1. IrPS [P213], +3.6% uniaxial strain along [001]: GW (G0W0@HSE06) theoretical band gap 2.51 eV
2. Zr2CoIr3In2 [C222, no. 21], +3% biaxial strain in the (010) plane, other dimensions held: DFT-PBEsol theoretical band gap 0.00 eV
3. Rb3OI [Pm-3m, no. 221]: HISS+SOC theoretical band gap 2.29 eV
4. ordered Sn0.5Si1.5C3 [Cm, no. 8], at 10 GPa: DFT-HSE06 theoretical band gap 0.00 eV
5. B2Cl3I3 [P-6], at 1.5 GPa: HSE06+D3 theoretical band gap 3.44 eV
6. V2PtSi2 [Immm, no. 71], on the lattice of V2NiSi2: mBEEF theoretical band gap 0.00 eV
7. Mg2LuZn4 [I4/mmm, no. 139]: DFT-HSE06 theoretical band gap 0.00 eV
8. MgGeP2 [I-42d, no. 122], +0.8% uniaxial strain along [001]: HISS theoretical band gap 2.44 eV; vs experiment: unstrained MgGeP2 (sphalerite, F-43m): band gap 2.0 eV
9. RbScSbH [P3m1, no. 156]: WC theoretical band gap 1.74 eV
10. BaO3 [Aea2, no. 41], at 7.5 GPa: DFT-HSE06 theoretical band gap 4.95 eV
11. YZrNi4Al2 [P-6m2, no. 187]: r2SCAN+rVV10 theoretical band gap 0.00 eV
12. Cd7S2Se2Te3 [R3m], on the lattice of Hg7S2Se2Te3: DFT-HSE06 theoretical band gap 0.83 eV
13. RbTaF3 [Pm-3m, no. 221], -0.75% biaxial strain in the (001) plane: AM05 theoretical band gap 0.00 eV
14. HfZrSnS6 [R3, no. 146], on the lattice of HfTiSnS6: Hartree-Fock theoretical band gap 7.43 eV
15. SrHfNb2O8 [C2/m]: DFT-HSE06 theoretical band gap 5.72 eV
16. TeO2 [P212121]: DFT-r2SCAN theoretical band gap 3.49 eV; vs experiment: TeO2 (α, P41212): optical gap 3.75 eV
17. Cd2Zn2SSe3 [R3m, no. 160]: DFT-HSE06 theoretical band gap 1.63 eV
18. LuIn3C6N12 [R3, no. 146]: DFT-HSE06 theoretical band gap 3.74 eV
19. Ag2CdI4 [I-42m], -1.2% biaxial strain in the (100) plane: GFN1-xTB (tight binding) theoretical band gap 2.73 eV
20. NbWAlCu [Pmm2, no. 25], on the lattice of NbWIrCu: DFT (LDA) theoretical band gap 0.00 eV
21. SrCa5O6 [C2/m, no. 12], -1% biaxial strain in the (001) plane: GW (G0W0@PBEsol) theoretical band gap 5.66 eV
22. MoIrSi [Imma, no. 74]: PBEsol+DMFT theoretical band gap 0.00 eV
23. RbNaGe2H6 [Pm, no. 6]: r2SCAN+D3(BJ) theoretical band gap 2.61 eV
24. Mo5Al [Cmmm, no. 65], on the lattice of Ta5Al: DFT-HSE06 theoretical band gap 0.00 eV
25. Rb2ZrCl6 [R-3, no. 148]: HSEsol theoretical band gap 4.79 eV
26. HfNb2C2N [P3m1, no. 156]: DFT-r2SCAN theoretical band gap 0.00 eV
27. NiRu [P4/mmm, no. 123], on the lattice of NiPt: DFT-r2SCAN theoretical band gap 0.00 eV
28. L12 Pt3Ag [Pm-3m], +2.4% biaxial strain in the (001) plane: DFT-HSE06 theoretical band gap 0.00 eV
29. HfO2 [Pca21, no. 29], +1% uniaxial strain along [100]: DFT (LDA) theoretical band gap 4.33 eV; vs experiment: unstrained HfO2 (phase not stated): band gap 5.6 eV
30. 2H-WSe2, at 1 GPa: DD-RSH-CAM theoretical band gap 1.36 eV; vs experiment: WSe2 (2H, P63/mmc) at ambient pressure: band gap 1.3 eV (time-resolved ARPES)
31. Zr5Ni3 [P4/mmm, no. 123], on the lattice of Ti5Ni3: DFT-PBEsol theoretical band gap 0.00 eV
32. Sr2HfS4 [I4/mmm, no. 139], on the lattice of Ba2HfS4: PBE0 theoretical band gap 2.31 eV